formula  space group  case  method  remark  result  measured
AlGa2PAs2  Imm2, #44  -  GW (G0W0@PBE)  -  theoretical smallest direct gap 1.937 eV  -
sodium strontium tantalum oxide NaSrTa2O6  Cmmm, #65  (001) in-plane biaxial strain of +1%  PET-OMAD-S (machine-learned potential)  doubtful  volume 12.8 Å³ per atom  -
lead iron iodide Pb2FeI6  Fm-3m, #225  -  LDA  -  E_form -0.54 eV per atom  -
ZnSiN2  P3m1, #156  -  PET-OMAD-S (machine-learned potential)  -  C44 71.52 GPa  -
titanium cobalt silicide TiCoSi  P-62m, #189  (0001) in-plane biaxial strain of -1.5%  PBEsol  -  density of states within about 0.2 eV of the Fermi energy 0.641 states/eV per atom; energy relative to the unstrained structure 6.287 meV/atom; ⟨σ∥⟩ (tension positive) -5.142 GPa  -
HfSiO4  F-43m, #216  -  SevenNet-l3i5 (machine-learned potential)  -  bulk modulus K 107 GPa  -
scandium gallium nitride Sc5GaN6  P-3m1, #164  -  MACE-MPA-0 (machine-learned potential)  -  C44 121.0 GPa; Poisson's ratio (Hill) 0.220; polycrystalline longitudinal elastic wave velocity vl 9.020 km s⁻¹; speed of sound (shear waves, polycrystal) 5.404 km s⁻¹; elastic Debye temperature θD 796.4 K  -
Al4N3P  P3m1, #156  -  PBE+D3(BJ)  doubtful: the cell may not be fully relaxed  volume 17.2 Å³ per atom  -
1T-HfS2  P-3m1, #164  -  optB88-vdW  without LO-TO splitting  maximum zone-center phonon frequency (no LO-TO splitting) 331 1/cm  highest zone-centre phonon 337.4 cm⁻¹ (1T, single crystal, 300 K, Raman scattering)
scandium copper indium oxide ScCu2InO4  P-3m1, #164  (0001) in-plane biaxial strain of +1%  LDA  -  energy relative to the unstrained structure 1.506 meV/atom; ⟨σ∥⟩ (tension positive) 2.122 GPa  -
manganese tin carbide Mn3SnC  Pm-3m, #221  -  WC  -  theoretical bandgap 0.00 eV  band gap 0 eV (a metal, no gap)
Hg3CdSTe3  Pmm2, #25  -  PBE  without LO-TO splitting  maximum zone-center phonon frequency (no LO-TO splitting) 214 1/cm  -
mercury copper arsenide HgCuAs  P4/nmm, #129  at 1.5 gigapascals  PBEsol  -  density of states within about 0.2 eV of the Fermi energy 0.327 states/eV per atom  -
RbAsF6  R-3, #148  -  LDA  -  theoretical smallest direct gap 4.933 eV  -
Ge2SSe  P21/m, #11  uniaxial strain ε = -0.75% along [010]  LDA  -  effective mass of electrons 0.18 m₀  -
tantalum vanadium molybdenum phosphide TaVMoP3  P-6, #174  -  PBEsol  -  density of states within about 0.2 eV of the Fermi energy 0.474 states/eV per atom; unscreened plasma energy averaged over polarisation directions 3.544 eV; basal-plane Drude plasma energy ħω_p 3.435 eV; free-carrier plasma energy in the c direction 3.752 eV; bulk resistivity × MFP, directional mean 15.19 10⁻¹⁶ Ω m²; product of resistivity and electron mean free path in the ab plane 15.14 10⁻¹⁶ Ω m²  -